Calculated properties

## Ti3Pt3GeSi2 (P-6)
MACE-MPA-0 (machine-learned potential) results
remark: without LO-TO splitting
maximum zone-center phonon frequency (no LO-TO splitting): 377 1/cm

## GeSi15 (Amm2)
r2SCAN results
length of lattice vector a: 7.717 Å
length of lattice vector b: 7.711 Å
lattice constant c: 10.89 Å
D$_{calc}$: 2.530 g/cc
mean distance to the closest neighbouring atom: 2.355 Å
shortest center-to-vertex distance in the Ge coordination polyhedron: 2.391 Å

## tetragonal ordered CdSe$_{0.8}$Te$_{0.2}$ (I-4m2)
WC results
remark: doubtful: it includes the strain energy of another functional's geometry
ΔE$_f$: -0.49 eV/atom

## Ti2N2S (Cmc21)
PBE results
remark: doubtful
reciprocal of the direction-averaged inverse hole effective mass: 1.566 mₑ

## monoclinic SiO$_2$ (C2/c)
PET-OMAD-S+D3(BJ) (machine-learned potential) results
atomic volume: 13.9 Å³/atom
experiment: SiO2 (P3221): volume = 12.56 Å³/atom (diffraction)

## monoclinic NiCoGeSi (P2$_1$), uniaxially strained by -2.4% along [100]
PET-OMat-S (machine-learned potential) results
elastic strain energy: 3.869 meV per atom
uniaxial stress (+ tensile, − compressive): -4.471 GPa

## rhombohedral ZnSiSb$_2$ (R3m)
PBE results
ΔE$_f$: 0.09 eV/atom

## monoclinic ZrSn$_2$GeS$_4$Se$_4$ (C2)
PBEsol results
atomic volume: 28.2 Å³/atom

## tetragonal SnTiSr$_2$O$_6$ (I4/m), with the lattice vectors of Sr$_2$ZrSnO$_6$
PBEsol0 results
calculated band gap: 4.52 eV

## TiPtS4 (C2/m), at 3 GPa
PBE+D3(BJ) results
length of lattice vector a: 21.75 Å
length of lattice vector b: 3.509 Å
lattice constant c: 5.606 Å
D$_{calc}$: 5.775 g/cc
mean distance to the closest neighbouring atom: 2.316 Å
average of the 6 shortest interatomic distances from the Ti site: 2.434 Å

## monoclinic ReMoS$_4$ (Cm)
r2SCAN+D3(BJ) results
D$_{calc}$: 6.406 g/cc
mean distance to the closest neighbouring atom: 2.381 Å
length of lattice vector a: 12.37 Å
length of lattice vector b: 3.151 Å
lattice constant c: 5.522 Å
lattice angle β of the conventional cell: 98.62 °

## monoclinic ordered Ga$_{0.75}$Al$_{0.25}$P$_{0.25}$As$_{0.75}$ (Cm), biaxially strained by +0.8% in the (010) plane
GFN1-xTB (tight binding) results
elastic strain energy: 0.993 meV per atom
mean in-plane stress σ$_∥$ (positive = tensile): 0.849 GPa

## Ag2Cu2Al3 (I4mm)
PBEsol results
near-Fermi-level density of states (DOS, window half-width ≈ 0.2 eV): 0.216 states/eV per atom

## orthorhombic SnTiBa$_2$O$_6$ (Amm2), uniaxially strained by +2.4% along [100]
PBEsol results
maximum first-shell Sn–neighbour separation r$_{max}$: 2.137 Å
mean transverse normal strain: -0.709 %

## KGdIr2S6 (P4/mmm), at 4 GPa
PBE results
remark: doubtful
length of lattice vector a: 4.532 Å
lattice constant c: 9.583 Å
D$_{calc}$: 6.524 g/cc
mean distance to the closest neighbouring atom: 2.485 Å
shortest center-to-vertex distance in the Gd coordination polyhedron: 2.938 Å
maximum first-shell Gd–neighbour separation r$_{max}$: 3.204 Å

## hexagonal SiC (P6$_3$/mmc)
GFN1-xTB (tight binding) results
average electron effective mass: 0.65 mₑ
experiment: SiC (alpha, wurtzite, P63mc): electron mass = 0.6 m_e (300 K)

## hexagonal WSSe (P-6m2)
HSE06@PBE results
calculated minimum direct band gap: 1.527 eV
experiment: WSSe (alloy, P63/mmc): optical gap = 1.77 eV (1 layer, micro-photoluminescence peak)

## CoNiAl2 (P2/m), -0.75% biaxial strain in the (010) plane
PBEsol results
maximum first-shell Al–neighbour separation r$_{max}$: 2.712 Å
lattice strain perpendicular to the (010) planes: 0.645 %

## orthorhombic Li$_3$SbO$_4$ (Pmn2$_1$)
RPBE results
remark: doubtful
reciprocal of the direction-averaged inverse hole effective mass: 3.140 mₑ

## orthorhombic ordered Hf$_{0.25}$Zr$_{0.75}$N (Cmmm), biaxially strained by +1.6% in the (010) plane
PET-OMat-S (machine-learned potential) results
atomic volume: 12.3 Å³/atom

## monoclinic ordered HfTa$_{0.5}$Nb$_{0.5}$C$_2$ (P2/m)
PBE results
atomic volume: 11.8 Å³/atom

## tetragonal Ru$_5$Nb$_4$Ti (P4/mmm)
PET-OMat-S (machine-learned potential) results
atomic volume: 15.8 Å³/atom

## orthorhombic Ge$_3$Si$_{11}$ (Imm2), at p = 1.5 GPa
SevenNet-l3i5 (machine-learned potential) results
atomic volume: 20.7 Å³/atom

## monoclinic VTiNb$_2$O$_8$ (Cm)
r2SCAN results
net magnetization: 0.17 μ_B/atom

## pyrite-type Bi$_2$Pt (Pa-3)
PBE results
lowest zone-center optical phonon frequency (negative if imaginary): 42.02 1/cm

## tetragonal NbTiSr$_2$O$_6$ (P4/mmm), biaxially strained by -2% in the (001) plane
PBE results
length of lattice vector a: 3.924 Å
lattice constant c: 8.106 Å
D$_{calc}$: 5.481 g/cc
mean distance to the closest neighbouring atom: 2.126 Å
shortest center-to-vertex distance in the Sr coordination polyhedron: 2.726 Å
maximum first-shell Sr–neighbour separation r$_{max}$: 2.919 Å

## tetragonal SnZrBa$_2$O$_6$ (P4/mmm)
SevenNet-l3i5 (machine-learned potential) results
ΔE$_f$: -2.72 eV/atom

## monoclinic Sn$_3$HfO$_8$ (P2)
HSEsol results
calculated band gap: 3.54 eV

## trigonal NbSSe (P-3m1), with the lattice vectors of MoSSe
PBE+D3(BJ) results
bulk modulus K: 56 GPa

## tetragonal ordered Sc$_{0.5}$In$_{0.5}$N (P4/mmm)
GW (G0W0 from PBE) results
calculated minimum direct band gap: 1.174 eV

## trigonal ordered MgS$_{0.5}$Se$_{0.25}$Te$_{0.25}$ (P3m1), biaxially strained by -1.5% in the (0001) plane
GW (G0W0 from PBE) results
calculated minimum direct band gap: 2.484 eV

## GaAs, shear strain of +6.75% between the [110] and [001] directions
MACE-MPA-0 (machine-learned potential) results
lowest zone-center optical phonon frequency (negative if imaginary): 242.0 1/cm